Benchmark for RhSi (P21/c)

Volume. Calculations give 13.19 Å³/atom with DFT (r2SCAN), 12.97 Å³/atom with DFT-PBEsol, 13.44 Å³/atom with DFT-PBE, 13.3 Å³/atom with PET-OMATPES (a learned potential that was trained on r2SCAN), at its own relaxed structure and not DFT's, 13.65 Å³/atom with RPBE, 13.47 Å³/atom with PET-OMat (a learned potential that was trained on PBE), at its own relaxed structure and not DFT's, 13.83 Å³/atom with rVV10, 12.97 Å³/atom with MS2, 12.93 Å³/atom with PBE0, 12.83 Å³/atom with AM05, 13.3 Å³/atom with optB86b-vdW, 13.47 Å³/atom with BEEF-vdW, 12.95 Å³/atom with hybrid DFT (HSE06) and 12.76 Å³/atom with DFT (LDA). Experiment gives 13.04 Å³/atom (diffraction).